Calculated properties

HSE06 gives CoRu<sub>5</sub>Sn<sub>6</sub> [C2/m] (+2.4% biaxial strain in the (001) plane) (remark: doubtful: the reference from which the result counts may be unsound) a strain energy of -10.86 meV atom⁻¹.
PET-OMat-S (machine-learned potential) predicts that Sr<sub>2</sub>CoB<sub>2</sub>O<sub>6</sub> [C2/m] (+3% biaxial strain in the (001) plane, other dimensions held) has a strain energy of 16.63 meV atom⁻¹ and an avg. in-plane stress (+ = tension) of 6.897 GPa.
HSE06 gives ErCoC [P4<sub>2</sub>/mmc] (+0.8% uniaxial strain along [100]) a computed band gap of 0.0 eV.
vdW-DF-cx gives gamma-MoC [P-6m2] an electronic density of states near the Fermi level (within about 0.2 eV) of 0.213 states/eV per atom, a mean magnitude of the group velocity on the Fermi surface of 5.636 10⁵ m/s, an arithmetic mean of the Voigt and Reuss shear moduli of 250.7 GPa, a Young's modulus E in the Hill approximation of 612.2 GPa, a C11 of 639.5 GPa and a C12 of 228.1 GPa.
HSE06+BSE gives ScTaO<sub>4</sub> [P2<sub>1</sub>2<sub>1</sub>2] a binding energy E<sub>b</sub> of the lowest-energy direct exciton of 0.449 eV and a refractive index n at 589 nm with electron-hole interaction of 2.313.
HSE12s gives RbAlBiH [R3m] a computed band gap of 1.3 eV.
Measurements on LuFe2O4 (R-3m) find a volume of 12.34 Å³/atom (diffraction). CHGNet 0.3.0 (machine-learned potential) predicts that LuFe<sub>2</sub>O<sub>4</sub> [R-3m] has a volume of 13 Å^3/atom.
rVV10 predicts that ordered Ba<sub>0.5</sub>Sr<sub>0.5</sub>Tl<sub>2</sub>S<sub>2</sub> [P2/m] has an electron effective mass of 0.33 m_0.